{"formula": "tetragonal BTO", "case": "(001) in-plane biaxial strain of -2.4%", "xc": "rigid-ion Morse (force field)", "remark": "doubtful: it relaxed to a cell whose proportions differ from the given one's by over 8%", "V/N [Å³ per atom]": 12.6, "lab value": "unstrained BaTiO3 (P4mm): volume 12.81 Å³/atom (298 K, diffraction)"}
{"formula": "MnPtS₂", "sg": "P3̄m1", "xc": "PBE", "remark": "not the ground state", "V/N [Å³ per atom]": 15.9}
{"formula": "Ge2SiCN4O2", "sg": "P1", "xc": "MACE-MPA-0 (machine-learned potential)", "V/N [Å³ per atom]": 11.6}
{"formula": "samarium(III) telluride", "sg": "Pnma", "xc": "PET-OMat-S (machine-learned potential)", "V/N [Å³ per atom]": 32.0}
{"formula": "LiNi6Si4", "sg": "R-3m", "xc": "PBE", "V/N [Å³ per atom]": 11.6}
{"formula": "α-magnesium sulphate", "case": "-1.5% [010] uniaxial strain", "xc": "PBEsol", "V/N [Å³ per atom]": 10.9, "lab value": "unstrained MgSO4 (Cmcm): volume 10.96 Å³/atom (4 K, diffraction)"}
{"formula": "ordered Ga₀.₂Al₀.₈P", "sg": "Cm", "case": "(001) in-plane biaxial strain of -1%", "xc": "GFN1-xTB (tight binding)", "V/N [Å³ per atom]": 21.4}
{"formula": "ordered Ta₀.₅Nb₀.₅N", "sg": "Pmm2", "case": "(010) in-plane biaxial strain of +1%", "xc": "PET-OMat-S (machine-learned potential)", "V/N [Å³ per atom]": 11.2}
{"formula": "ordered ZnTe₀.₇₅S₀.₂₅", "sg": "P4̄3m", "case": "(001) in-plane biaxial strain of -1.6%", "xc": "PBEsol", "V/N [Å³ per atom]": 25.2}
{"formula": "In2Ga2SiO8", "sg": "C2/m", "xc": "SevenNet-0 (machine-learned potential)", "V/N [Å³ per atom]": 12.5}
{"formula": "Pb₃ZrHf₂O₉", "sg": "P4/mmm", "xc": "PBEsol", "V/N [Å³ per atom]": 14.1}
{"formula": "BaSc2TiO6", "sg": "R32", "xc": "MACE-MPA-0 (machine-learned potential)", "V/N [Å³ per atom]": 13.7}
{"formula": "Li₂MgPb", "sg": "P6₃/mmc", "xc": "WC", "V/N [Å³ per atom]": 22.9, "lab value": "Li2MgPb (Fm-3m): volume 19.49 Å³/atom (diffraction)"}
{"formula": "boron phosphide", "sg": "Fm3̄m", "xc": "SevenNet-l3i5 (machine-learned potential)", "V/N [Å³ per atom]": 10.7, "lab value": "BP (F-43m): volume 11.77 Å³/atom (diffraction)"}
{"formula": "ordered Ga₀.₄Al₀.₆Sb₀.₄As₀.₆", "sg": "R3m", "xc": "revPBE", "V/N [Å³ per atom]": 27.1}
{"formula": "CdPb₅S₆", "sg": "Cmm2", "xc": "rev-vdW-DF2", "V/N [Å³ per atom]": 26.2}
{"formula": "cubic STO", "sg": "Pm3̄m", "case": "+0.8% [110] uniaxial strain", "xc": "LDA", "V/N [Å³ per atom]": 11.5, "lab value": "unstrained SrTiO3 (Pm-3m): volume 11.85 Å³/atom (diffraction)"}
{"formula": "Nb2Ti6Si7Ge", "sg": "Pmmm", "case": "at 4 GPa", "xc": "optB88-vdW", "V/N [Å³ per atom]": 15.0}
{"formula": "ordered Mg₀.₂₅Zn₀.₇₅Se", "sg": "Cm", "xc": "vdW-DF2", "V/N [Å³ per atom]": 26.6}
{"formula": "SiPCl", "sg": "P1", "case": "-0.8% uniaxial strain along [001]", "xc": "r2SCAN+D3(BJ)", "V/N [Å³ per atom]": 26.1}
{"formula": "ordered Ta₀.₅Nb₀.₅B", "sg": "R3̄m", "xc": "PBEsol", "V/N [Å³ per atom]": 12.0}
{"formula": "NbSbBr", "sg": "P6̄m2", "xc": "rev-vdW-DF2", "V/N [Å³ per atom]": 23.5}
{"formula": "PtFe", "sg": "R-3m", "case": "-1% biaxial strain in the (0001) plane", "xc": "MACE-MPA-0 (machine-learned potential)", "remark": "not the ground state", "V/N [Å³ per atom]": 13.9, "lab value": "unstrained PtFe (P4/mmm): volume 13.70 Å³/atom (diffraction)"}
{"formula": "PbSiP₂", "sg": "R3m", "case": "(0001) in-plane biaxial strain of -1.6%", "xc": "optB88-vdW", "V/N [Å³ per atom]": 26.6}